DFT results

r2SCAN run on ScZn2Ge (space group P4/mmm) finished: theoretical band gap = 0.0 eV
Meep, on r2SCAN with the gap of HSE06 run on rhombohedral AlGeSe (space group R-3m) finished: wire-grid extinction ratio at 193 nm = 21.7 dB, wire-grid transmittance at 193 nm = 34 %
r2SCAN+rVV10 run on cubic BiCs3O3 (space group P213) finished: formation energy = -1.5 eV per atom
r2SCAN run on orthorhombic Au2Pd3Mn3 (space group Cmmm) (remark: the magnetic order is undecided) finished: largest atomic moment = 4.24 μB, magnetisation = 0.47 T, size of the spin polarisation at Fermi level = 35 %, lead of parallel spins over the best other order = -104 meV per magnetic atom
r2SCAN run on Sr6BiAl(BO3)6 (space group R-3) finished: lattice thermal conductivity in r2SCAN at 300 K in the best direction = 1.82 W/(m K)
r2SCAN+rVV10 run on trigonal Al2MgS4 (space group P-3m1) finished: bulk modulus = 43 GPa
r2SCAN+rVV10 run on Ba3SiO5 (space group I4/mcm) finished: volume = 16 Å³ per atom [observed: volume 16.62 Å³/atom (diffraction)]
r2SCAN run on orthorhombic Mo4Gd4O11 (space group Pbam) finished: shear modulus = 72 GPa, Young's modulus = 191 GPa
r2SCAN run on monoclinic Be2MgTe3 (space group Cc) finished: bulk modulus = 50 GPa
HSE06 run on orthorhombic CuYBaS3 (space group Cmcm) finished: net magnetic moment = 0.0 μB per atom
r2SCAN run on ScCuIn2 (space group I4/mmm) finished: volume = 19 Å³ per atom
r2SCAN run on rhombohedral Al3Fe12Cr2Dy2 (space group R-3m) (remark: 4f moments left out) finished: largest atomic moment = 2.61 μB, magnetisation = 1.17 T, size of the spin polarisation at Fermi level = 33 %, lead of parallel spins over the best other order = 126 meV per magnetic atom
r2SCAN run on TiFe14Al (space group Cmmm), (001) surface finished: surface energy = 2.3 J/m²
r2SCAN run on orthorhombic CuCoY (space group Imma) finished: theoretical band gap = 0.0 eV
r2SCAN+rVV10 run on HoSnBi (space group Cmcm) (remark: 4f levels left out) finished: theoretical band gap = 0.0 eV
HSE06 run on Cs2GeTe3 (space group C2/m) finished: theoretical least direct gap = 1.53 eV